DFT results

IrSi3 (iridium trisilicide) (P63mc) by DFT (PBE) => magnetization M 0.00 μB/atom
cerussite (PbCO3) (Pnma) by optB88-vdW => theoretical E_gap 3.36 eV [lab value: band gap 4.4 eV]
K2CuGa3Se6 (C2/c) by optB88-vdW => E_f -0.83 eV atom⁻¹
NiAs-type PtSn by B3LYP => unit-cell parameter a 4.201 Å, lattice constant c 5.569 Å [lab value: a = 4.103, c = 5.428 Å (NiAs type)]
B2 YAg by r2SCAN0 => atomic volume 24.0 Å3/atom [lab value: volume 23.52 Å³/atom (diffraction)]
rutile CrO2 (P42/mnm) by r2SCANh => magnetization M 0.67 μB/atom [lab value: saturation moment per atom 0.67 μB (rutile, 0 K)]
Li2O (lithium oxide) (Fm-3m) by r2SCAN, Reuss's bound at 300 K => incompressibility 78 GPa [lab value: bulk modulus 90 GPa (anti-fluorite)]
pyrite cobalt disulfide by vdW-DF2 => incompressibility 88 GPa [lab value: bulk modulus 94 GPa (X-ray diffraction in a diamond anvil cell)]